Computed values

Sr5Mg (space group R32) | PBEsol | volume per atom: 46.4 A^3/atom
tetragonal NiRu2Lu3 (space group No. 123) | PET-OMat-S (machine-learned potential) | volume per atom: 18.2 A^3/atom
orthorhombic ordered Hf0.5Ti0.5ZrCoSi2 (space group No. 21) | PBEsol (remark: doubtful: it relaxed to a cell whose proportions differ from the given one's by over 8%) | volume per atom: 15.6 A^3/atom
Pt3B2 (space group R-3c) | r²SCAN+SOC | volume per atom: 12.3 A^3/atom
Ag4Al3 (space group R3) | HSE06 | volume per atom: 16.7 A^3/atom
orthorhombic Al5CuAg2 (space group No. 65) | r2SCAN | volume per atom: 15.6 A^3/atom
monoclinic Ag2CdAu7 (space group No. 12) | PET-MAD-S 1.6 (machine-learned potential) | volume per atom: 17.9 A^3/atom
tetragonal W4Ta5 (space group No. 139) | r2SCAN | volume per atom: 17.0 A^3/atom
tetragonal In2SbBi (space group No. 122) | LDA | volume per atom: 35.5 A^3/atom
tetragonal WMgO4 (space group No. 88) | HSE06 | volume per atom: 11.0 A^3/atom [experiment: WMgO4 (P2/c): volume = 10.98 Å³/atom (diffraction)]
hexagonal ReO3 (space group No. 191) | r2SCAN | volume per atom: 10.3 A^3/atom [experiment: ReO3 (Pm-3m): volume = 13.02 Å³/atom (diffraction)]
monoclinic Ba6Se5 (space group No. 12) | PET-OMAD-S (machine-learned potential) | volume per atom: 37.9 A^3/atom
Sr2Pt8SbP11 (space group P1) | PET-OMat-S (machine-learned potential) | volume per atom: 18.3 A^3/atom
orthorhombic NiHf3Ge2 (space group No. 62) | r2SCAN | volume per atom: 17.6 A^3/atom
tetragonal BiBaLi (space group No. 129) | PBEsol | volume per atom: 31.4 A^3/atom
Al5NP4 (space group Imm2) | r2SCAN | volume per atom: 18.0 A^3/atom